Simulation summary

formula & space group & case & functional & remark & top optical phonon [cm⁻¹] & experimental value \\
\hline
Sn₂SiGeO₈ & Cmmm, orthorhombic & - & SevenNet-0 (machine-learned potential) & without LO-TO splitting & 793 & - \\
InB₅N₃P₃ & Amm2, orthorhombic & - & PET-OMat-S+D3(BJ) (machine-learned potential) & without LO-TO splitting & 1617 & - \\
Zn2STe & P-4m2 & - & PBE+D3 & without LO-TO splitting & 264 & - \\
GeSn2N4 & P21/m & - & MACE-MPA-0 (machine-learned potential) & without LO-TO splitting & 747 & - \\
cubic Laves phase LaIr₂ & - & - & DFT-PBEsol & without LO-TO splitting & 202 & - \\
Ge₂Si & I-4m2, tetragonal & biaxially strained by +2% in the (110) plane, cell otherwise fixed & GFN1-xTB (tight binding) & without LO-TO splitting & 300 & - \\
cubic CsO₄Cl & - & biaxially strained by +2.4% in the (001) plane, cell otherwise fixed & PW91 & without LO-TO splitting & 996 & - \\
MgH₄O₂Cl₂ & C2/m, monoclinic & - & DFT-PBE & without LO-TO splitting & 3491 & - \\
hexagonal barium titanium oxide & - & -2% uniaxial deformation along [1-100] & PET-MAD-S 1.6 (machine-learned potential) & without LO-TO splitting & 788 & unstrained BaTiO3 (tetragonal perovskite, P4mm): highest zone-centre phonon = 520 cm⁻¹ (powder, 300 K, Raman spectroscopy) \\
ordered Sn₀.₇₅Si₀.₂₅O₂ & R-3, rhombohedral & - & DFT-PBEsol & without LO-TO splitting & 691 & - \\
YGaInN₃ & P3m1, trigonal & - & MACE-MPA-0 (machine-learned potential) & without LO-TO splitting & 516 & - \\
As₃InS₃Se₃ & R3m, rhombohedral & - & PET-OMAD-S+D3(BJ) (machine-learned potential) & without LO-TO splitting & 301 & - \\
Na₆CdBr₈ & Fm-3m, cubic & - & DFT-PBEsol & without LO-TO splitting & 198 & - \\
GaAl₂As₂Sb & P3m1, trigonal & - & DFT (LDA) & without LO-TO splitting & 370 & - \\
Ti₂MoN₃ & Immm, orthorhombic & - & MACE-MPA-0 (machine-learned potential) & without LO-TO splitting & 488 & - \\
ZrTiCo₂Sb₂ & P-4m2, tetragonal & - & DFT-r2SCAN & without LO-TO splitting & 265 & - \\